| Compound | Symmetry | Case | Method | Remark | Electron effective mass [m_0] | experiment |
|---|---|---|---|---|---|---|
| alpha-Ga₄GeO₈ | - | - | PBE | - | 0.25 | - |
| CdZnTe₂ | Cm | +3% (001) biaxial strain, out-of-plane dimension fixed | PBEsol | - | 0.06 | - |
| willemite-II Si3N4 | I-43d | +1.12% shear strain between [001] and [110] | LDA | doubtful | 0.61 | Si3N4 (amorphous): electron mass 0.5 m_e (film, approximate value) |
| Lu₂ZnS₄ | Fd-3m | - | PBEsol+D3(BJ) | - | 0.19 | - |
| rock-salt silver chloride | Fm-3m | +1% (001) biaxial strain, out-of-plane dimension fixed | TASK | - | 0.31 | unstrained AgCl (Fm-3m): electron mass 0.302 m_e |
| In₃GaO₆ | R3 | +1.12% shear deformation between [0001] and [11-20] | PBE+D3(BJ) | - | 0.14 | - |
| Ge4SSe2Te | Pm | +4.5% uniaxial strain along [010] | GLLB-SC | - | 0.23 | - |
| Zn₄S₃Se | P3m1 | uniaxial strain ε = -1% along [0001] | PBE | - | 0.17 | - |
| AgAu₃O₂ | R-3m | (0001) plane strained biaxially by -1.5% | revPBE | - | 0.95 | - |
| RbCdBr3 | Pm-3m | - | WC | - | 0.15 | - |
| Y₃Si₆N₁₁ | P4bm | - | r2SCAN | doubtful | 2.12 | - |
| Hf₃Ge₃N₈ | R3 | - | PBEsol | - | 0.31 | - |
| potassium niobate | Pm-3m | - | r2SCAN | - | 0.41 | - |
| Al₆AsSb₅ | Pm | - | PBEsol | - | 0.13 | - |
| CdHgZn₂S₄ | P3m1 | under 6 GPa | r²SCAN+D3(BJ) | - | 0.16 | - |
| In₂Al₅P₇ | R3m | - | PBE | - | 0.36 | - |
| 4H-germanium carbide | P6₃mc | - | LDA+SOC | - | 0.35 | - |
| BaCaF₂Br₂ | R3m | - | PBE | - | 0.45 | - |
| Ca2HfSnO6 | Fm-3m | - | PBEsol | - | 0.36 | - |
| La2ScInO6 | P21/c | - | PBEsol | doubtful | 0.88 | - |
| PbSn3O4 | Cm | - | GLLB-SC | - | 0.34 | - |
| ScInAl₂O₆ | R3 | uniaxial strain ε = -3% along [0001] | WC | - | 0.40 | - |
| MgSn₂TeO₆ | Fm-3m | with the lattice vectors of MgPb₂TeO₆ | TPSS | - | 0.48 | - |
| Ga₂AlBAs₄ | Pm | uniaxial strain ε = -0.75% along [100] | MS2 | - | 0.21 | - |
| ScH₂F | P4/mmm | - | PBE | - | 1.05 | - |
| CuAu-ordered Ga₂PAs | P-4m2 | - | PBEsol | - | 0.07 | - |
| silicon | C2/m | +3.6% axial strain along [100] at fixed cross-section | PBE | doubtful | 0.27 | unstrained Si (phase not stated): electron mass 0.19 m_e (lowest value of the anisotropic mass) |
| barium titanate | I4/m | (001) plane strained biaxially by -1% | AM05 | doubtful | 2.23 | BaTiO3 (P4mm): electron mass 6.5 m_e (n-type) |
| InAlSb2 | P-4m2 | +0.5% uniaxial strain along [100] | PBEsol | - | 0.04 | - |
| ScPb₂NbO₆ | Pmm2 | - | TPSS | doubtful | 0.95 | - |
| Cd₃Sc₂O₆ | R3m | - | LDA | - | 0.27 | - |
| zirconium tetrachloride | P2/c | uniaxial strain ε = -3% along [010] | r2SCAN | - | 3.06 | - |